Within GGA-PBE, In<sub>2</sub>AlN<sub>3</sub> (space group P-3m1) is found to have a mean atomic volume of 11 Å³ per atom.
C11b Ti<sub>2</sub>Pd (-1.5% biaxial strain in the (001) plane) was studied in MACE-MPA-0 (machine-learned potential), where its mean atomic volume equals 16 Å³ per atom. Experiment gives unstrained Ti2Pd (I4/mmm) a volume of 16.00 Å³/atom (diffraction).